{"compound": "NaAlC4", "space_group": "P42/nnm", "method": "r2SCAN", "mass per unit volume [g/cm³]": 1.57, "decomposition energy (negative if stable) [meV atom⁻¹]": 333, "E_coh per atom [eV atom⁻¹]": 5.59}
{"compound": "dilithium tetrachlorozincate", "space_group": "I-4", "method": "PBE", "net spin moment [μB/atom]": 0.0}
{"compound": "CaPoF6", "space_group": "P42/m", "method": "HSE06", "calculated E_g^dir [eV]": 6.33, "mass per unit volume [g/cm³]": 5.27, "decomposition energy (negative if stable) [meV atom⁻¹]": 16}
{"compound": "Lu2VW2Si4", "space_group": "P2_1/c", "method": "PBE", "V/N [Å³ per atom]": 16}
{"compound": "KAu5", "space_group": "P6/mmm", "method": "r2SCAN", "modulus of rigidity [GPa]": 30, "Young modulus [GPa]": 80}
{"compound": "spinel MgV2O4", "space_group": "Fd-3m", "method": "PBE", "bulk modulus [GPa]": 170}
{"compound": "LaIrIn5", "space_group": "P4/mmm", "method": "r2SCAN", "V/N [Å³ per atom]": 24}
{"compound": "AuAsF8", "space_group": "P-1", "method": "r2SCAN+D4", "crystal lattice energy [kJ/mol]": 154.6}
{"compound": "LiCrTiO4", "space_group": "Pmc21", "method": "r2SCAN+U", "mass per unit volume [g/cm³]": 4.06, "decomposition energy (negative if stable) [meV atom⁻¹]": 14}
{"compound": "lead(II) iodide", "space_group": "P4/mmm", "method": "PBE", "enthalpy of formation [eV atom⁻¹]": -0.5, "experiment": "PbI2 (trigonal, P-3m1): formation enthalpy = -0.6063 eV/atom (298 K)"}
{"compound": "Rh2Al3", "space_group": "P-3m1", "method": "r2SCAN", "mass per unit volume [g/cm³]": 6.24, "E_coh per atom [eV atom⁻¹]": 5.22, "DOS(E_F) [per eV per atom]": 0.602}
{"compound": "OsIr4Cu3", "space_group": "P-6m2", "method": "r2SCAN", "net spin moment [μB/atom]": 0.0}
{"compound": "CsMoO2N", "space_group": "Pbcm", "method": "r2SCAN", "enthalpy of formation [eV atom⁻¹]": -1.7}
{"compound": "MgBe2BP2O8(PO4)", "space_group": "I-4", "method": "HSE06", "V/N [Å³ per atom]": 11}
{"compound": "Sr2InTaO6", "space_group": "P2_1/c", "method": "PBE", "net spin moment [μB/atom]": 0.0}
{"compound": "RbLu2AsS2", "space_group": "P-3m1", "method": "HSE06", "calculated E_g^dir [eV]": 2.45}
{"compound": "AgVCl6", "space_group": "R-3", "method": "the Wannier-Mott model (on r2SCAN's masses and permittivity)", "calculated electron–hole binding energy counted in the optical gap E_opt [eV]": 0.03}
{"compound": "YbOs2Si2", "space_group": "I4/mmm", "method": "r2SCAN", "enthalpy of formation [eV atom⁻¹]": -0.7}
{"compound": "ZIS", "space_group": "Cm", "method": "PBE", "calculated E_g^dir [eV]": 1.10, "experiment": "ZnIn2S4 (hexagonal, P63mc): band gap = 2.4 eV (powder, UV-vis diffuse reflectance)"}
{"compound": "lithium nickelate", "space_group": "P2_1/c", "system": "double counting: following, kelvin: 600", "method": "PBEsol+DMFT at 600 K, paramagnetic", "largest long-lived local moment along one axis in paramagnetic DMFT [μ_B]": 1.0, "highest DMFT-calculated instantaneous local moment along the quantization axis [μ_B]": 1.36}
{"compound": "Li5CoNi2Si4", "space_group": "P-3m1", "method": "r2SCAN", "mass per unit volume [g/cm³]": 3.91, "decomposition energy (negative if stable) [meV atom⁻¹]": 70, "E_coh per atom [eV atom⁻¹]": 3.71, "DOS(E_F) [per eV per atom]": 0.29}
{"compound": "TaNbCl2F6", "space_group": "C2", "method": "r2SCAN+rVV10", "V/N [Å³ per atom]": 17}
{"compound": "palladium bromide", "space_group": "C2/m", "method": "r2SCAN+rVV10", "enthalpy of formation [eV atom⁻¹]": -0.4, "experiment": "PdBr2 (P21/c): formation enthalpy = -104.2 kJ/mol, or -0.36 eV/atom (298 K)"}
{"compound": "HfMnP", "space_group": "Pnma", "method": "r2SCAN with spin-orbit coupling, self-consistent", "MCA constant K from self-consistent r2SCAN calculations [MJ/m³]": 0.42}